1. wurtzite ZnO in P63mc, (10-10) surface, 8.4 Å film: HSE06@PBE calculated smallest valence-to-conduction band gap at the same k-point 2.680 eV; vs experimental value: bulk ZnO (wurtzite, P63mc): band gap = 3.4 eV (300 K)
2. Se1 Te5(1 0 0) slab in P2, slab thickness = 11.6 Å: rSCAN calculated smallest valence-to-conduction band gap at the same k-point 0.621 eV
3. GeBiSbTe4 in R3m, sheet, 2 layers: hybrid DFT (HSE06) calculated smallest valence-to-conduction band gap at the same k-point 0.893 eV; vs experimental value: bulk GeBiSbTe4 (trigonal, R-3m): band gap = 0.2 eV
4. Bi2 Se1 Te2 in R-3m, two-dimensional crystal, 1L nanosheet: WC calculated smallest valence-to-conduction band gap at the same k-point 1.185 eV; vs experimental value: bulk Bi2 Se1 Te2 (kawazulite, rhombohedral tetradymite-type, R-3m): band gap = 0.3 eV (single crystal, 295 K, infrared reflectance with Kramers-Kronig analysis)
5. Bi1 Sb1 Sn1 Te4 in R3m, two-dimensional crystal, 1L nanosheet: hybrid DFT (HSE06) calculated smallest valence-to-conduction band gap at the same k-point 1.091 eV
6. Cs4 Ni1 Pd1 Sb4(0 1 0) slab in C2/m, slab thickness = 15.1 Å: DFT (PBEsol) (remark: doubtful: the cells may differ in a second way, such as a distortion that only some of them made, so their differences needn't come from the stated change) calculated smallest valence-to-conduction band gap at the same k-point 0.583 eV
7. Al4 As2 P1 Sb1, (11-20) slab, ~8 Å thick, indexed on the ordered crystal's axes: r²SCAN+D4 calculated smallest valence-to-conduction band gap at the same k-point 1.506 eV
8. Al1 Ga2 In1 P4 in Cm: HSE06@PBE calculated smallest valence-to-conduction band gap at the same k-point 1.973 eV
9. magnesium silicon phosphide (MgSiP2) in Pna21: DFT (PBEsol) calculated smallest valence-to-conduction band gap at the same k-point 1.800 eV; vs experimental value: MgSiP2 (chalcopyrite, I-42d): band gap = 2.34 eV (UV-vis-NIR transmittance)
10. Pb5 S3 Se1 Te1(11-20) slab in R3m, slab thickness = 6.4 Å: HSEsol calculated smallest valence-to-conduction band gap at the same k-point 1.167 eV
11. Ge1 Si2 Sn1(11-20) slab in P3m1, 4.0 Å slab, dangling bonds saturated with H: DFT (PBE) calculated smallest valence-to-conduction band gap at the same k-point 2.830 eV
12. S6 Sn2 Ti1 in C2/m, two-dimensional crystal, 1L nanosheet: PBE+D3(BJ) calculated smallest valence-to-conduction band gap at the same k-point 0.944 eV
13. zinc-blende gallium(III) phosphide(1 1 0) slab in F-43m, slab thickness = 9.7 Å: DFT (r2SCAN) calculated smallest valence-to-conduction band gap at the same k-point 1.960 eV; vs experimental value: bulk GaP (F-43m): smallest direct gap = 2.88 eV (0 K, optical absorption)
14. CuPt-ordered In2PAs in R3m, (11-20) surface, 6.3 Å film: SCAN calculated smallest valence-to-conduction band gap at the same k-point 1.105 eV
15. Ag2 Ba1 Se4 Sn1(0 0 1) slab in I222, slab thickness = 4.3 Å: HSE06@PBE calculated smallest valence-to-conduction band gap at the same k-point 2.568 eV
16. hexagonal germania: PBE0@PBE calculated smallest valence-to-conduction band gap at the same k-point 6.133 eV; vs experimental value: band gap = 6.6 eV (hexagonal, quartz type)
17. HZO (HfZrO4) in P-421m: DFT (r2SCAN) calculated smallest valence-to-conduction band gap at the same k-point 4.341 eV
18. Al1 Ga2 Li3 O6(0 1 0) slab in C2/m, slab thickness = 13.0 Å: DFT (PBEsol) calculated smallest valence-to-conduction band gap at the same k-point 2.790 eV
19. zinc-blende BP in F-43m, (110) surface, 19.2 Å film: DFT (r2SCAN) calculated smallest valence-to-conduction band gap at the same k-point 1.701 eV; vs experimental value: BP (F-43m): smallest direct gap = 4.25 eV (film, photo- and electroreflectance)
20. β-gallium(II) sulfide in P63/mmc, two-dimensional crystal, 1L nanosheet: HSE06@PBE calculated smallest valence-to-conduction band gap at the same k-point 3.600 eV; vs experimental value: bulk GaS (P63/mmc): smallest direct gap = 2.83 eV (single crystal, 298 K, E0 reflection peak at zone centre, possibly excitonic, same for both polarizations)
21. wurtzite SiGe(10-10) slab in P63mc, 16.9 Å slab, dangling bonds saturated with H: DFT (r2SCAN) calculated smallest valence-to-conduction band gap at the same k-point 0.853 eV
22. SrGeTeS6 in P312, (11-20) surface, 6.3 Å film: DFT (PBE) (remark: doubtful: the cells may differ in a second way, such as a distortion that only some of them made, so their differences needn't come from the stated change) calculated smallest valence-to-conduction band gap at the same k-point 1.848 eV
23. Br1 Cl4 Na5 in R-3m: DFT (PBEsol) calculated smallest valence-to-conduction band gap at the same k-point 4.138 eV
24. Mg4 O5 Zn1(0 1 0) slab in Immm, slab thickness = 4.2 Å: DFT (r2SCAN) calculated smallest valence-to-conduction band gap at the same k-point 3.232 eV
25. La1 O8 Si2 Ta1(1 0 0) slab in I-4m2, slab thickness = 3.4 Å: DFT (r2SCAN) calculated smallest valence-to-conduction band gap at the same k-point 2.193 eV
26. K1 Na1 Te1 in Pnma: HSE06@PBE calculated smallest valence-to-conduction band gap at the same k-point 2.679 eV
27. hexagonal-diamond germanium in P63/mmc: DFT (r2SCAN) (remark: doubtful: the gap is so narrow that the bands may be crossed or inverted) calculated smallest valence-to-conduction band gap at the same k-point 0.076 eV
28. F2 K1 Na1(11-20) slab in R-3m, slab thickness = 7.0 Å: HSE06@PBE calculated smallest valence-to-conduction band gap at the same k-point 6.831 eV
29. Bi1 La1 O1 Se2 in P4/nmm: HSE06@PBE calculated smallest valence-to-conduction band gap at the same k-point 0.932 eV
30. Ga2 In1 Sb3 in Cm: DFT (r2SCAN) calculated smallest valence-to-conduction band gap at the same k-point 0.176 eV
31. B2 N1 P1(11-20) slab in R3m, slab thickness = 5.8 Å: DFT (PBE) calculated smallest valence-to-conduction band gap at the same k-point 1.181 eV
32. B1 In1 P2(11-20) slab in R3m, slab thickness = 7.3 Å: DFT (PBE) calculated smallest valence-to-conduction band gap at the same k-point 0.790 eV